First-principles data

PbLa$_{2}$CdO$_{6}$ [R3, no. 146] by DFT-PBEsol -> average volume per atom 15.2 Å3/atom
CdK$_{2}$Br$_{2}$Cl$_{2}$ [C2/m, no. 12], (001) biaxial strain, ε = -2.25% by DFT (r2SCAN) -> average volume per atom 29.9 Å3/atom
TiCsO$_{6}$Br [P312, no. 149] by DFT-PBEsol -> average volume per atom 16.3 Å3/atom
AlIn$_{3}$N$_{4}$ [P$\bar{4}$3m, no. 215], (001) biaxial strain, ε = -1% by DFT-PBEsol -> average volume per atom 13.9 Å3/atom
ScCsS$_{2}$O$_{8}$ [P$\bar{3}$m1, no. 164] by r2SCAN+D3(BJ)-ATM -> average volume per atom 16.9 Å3/atom
Zn$_{2}$AgBa [R3m, no. 160] by DFT (r2SCAN) -> average volume per atom 25.6 Å3/atom
zinc-blende CdS [F-43m], +2% biaxial strain in the (111) plane by DFT-PBEsol -> average volume per atom 25.3 Å3/atom [expt.: unstrained CdS (F-43m): volume 24.81 Å³/atom (diffraction)]
MnGaGe [P4/nmm] by HSE12s (remark: doubtful) -> average volume per atom 18.4 Å3/atom
Bi$_{2}$In$_{3}$ [P$\bar{3}$m1, no. 164] by SOGGA11 -> average volume per atom 32.2 Å3/atom
stannite-type SnCdCu$_{2}$Te$_{4}$, under uniaxial strain of +0.8% in the [001] direction by MACE-MPA-0 (machine-learned potential) -> average volume per atom 31.3 Å3/atom
Ag$_{2}$LaGeSi [I4mm, no. 107], (001) biaxial strain, ε = +2.4% by hybrid DFT (HSE06) -> average volume per atom 20.9 Å3/atom
Ag$_{3}$Pd$_{5}$ [Cmmm, no. 65], under uniaxial strain of +0.8% in the [010] direction by rMS-RPBEl -> average volume per atom 15.7 Å3/atom